compound  space group  system  method  remark  result  experiment
CuHg₂InSe₄  I4̄2m  at the lattice parameters of CuHg₂GaSe₄  DFT-r2SCAN  -  lowest q = 0 optical phonon frequency ν_opt (minus sign if imaginary) 22.15 cm⁻¹  -
Cs₂KCuF₆ double perovskite  -  biaxial ε_∥ = -0.8%, (111) plane  DFT-r2SCAN  -  lowest q = 0 optical phonon frequency ν_opt (minus sign if imaginary) 68.20 cm⁻¹  -
Ir₅Ni  P4/mmm  -  HSEsol  -  electronic density of states near the Fermi level (within about 0.4 eV) 0.670 states/eV per atom  -
Mn₃Ni  Pm3̄m  -  DFT-r2SCAN  doubtful: a missing or small moment may come from starting with too little spin, or none  ρ 8.961 g cm⁻³; mean NN distance 2.446 Å; average distance from the Ni site to its 12 nearest neighbors 2.446 Å  -
GaAl₂N₃  P6₃mc  biaxial ε_∥ = -1%, (0001) plane  DFT-PBEsol  without LO-TO splitting  ω_max(Γ) 848 cm⁻¹  -
SrZrNi₂  P4/mmm  -  DFT-HSE06  -  lowest q = 0 optical phonon frequency ν_opt (minus sign if imaginary) 56.09 cm⁻¹  -
ZnAgIn  P4/nmm  at the lattice parameters of AuAgIn  WC  -  electronic density of states near the Fermi level (within about 0.2 eV) 0.261 states/eV per atom  -
A15 Nb₃In  -  under 12 GPa  DFT-HSE06  -  theoretical band gap 0.0 eV  Nb3In (Pm-3n) at ambient pressure: band gap 0 eV (a metal, no gap)
In₄N₃Sb  Pmm2  -  DFT-PBEsol  -  average volume per atom 19 A^3/atom  -
Ti₃TaCN₃  P4/mmm  -  SevenNet-l3i5 (machine-learned potential)  -  B_0 270 GPa  -
ScGa2Al2N5  R3m  +0.5% biaxial strain in the (0001) plane  DFT-PBEsol  -  total energy per atom referenced to zero strain 0.715 meV atom⁻¹; avg. in-plane stress (+ = tension) 1.966 GPa  -
Ca₂ZrTiN₄  P4mm  -  DFT-PBEsol  without LO-TO splitting  ω_max(Γ) 821 cm⁻¹  -
LiBiS₂  R3̄m  biaxial ε_∥ = -1.5%, (0001) plane  GW (G0W0 from PBE)  -  theoretical band gap 2.1 eV  -
Heusler MnCo₂Sn  -  ε = +3% along [110], all other strain components zero  DFT-r2SCAN  without LO-TO splitting  ω_max(Γ) 248 cm⁻¹  -
TaNbV₂O₁₀  Amm2  -  DFT-r2SCAN  without LO-TO splitting  ω_max(Γ) 998 cm⁻¹  -
TiVMoCu  F4̄3m  -  DFT-PBEsol  -  B_0 189 GPa  -
Ag₂CdGeS₂Te₂  Fmm2  -  HISS  -  theoretical band gap 0.9 eV  -
MgHgTe2  Amm2  -  MACE-MPA-0 (machine-learned potential)  -  ΔE_f -0.5 eV per atom  -
Ni2CuAl  I-4m2  -  BLYP  -  average volume per atom 12 A^3/atom  -
Li₂HgSiSe₂Te₂  Fmm2  -  DFT-HSE06  without LO-TO splitting  ω_max(Γ) 413 cm⁻¹  -
RbAuClF₂  C2/m  -  DFT-r2SCAN  -  ω_max(Γ) of the simulation cell 584.5 cm⁻¹  -
AgGaSeTe  I2₁2₁2₁  -  DFT (LDA)  doubtful: it includes the strain energy of another functional's geometry  ΔE_f -0.3 eV per atom  -
NaInSi  P4/nmm  -  DFT-PBEsol  -  ΔE_f 0.1 eV per atom  -
Cs₂LiAlH₆  P3̄m1  -  DFT-r2SCAN  -  ω_max(Γ) of the simulation cell 1486 cm⁻¹  -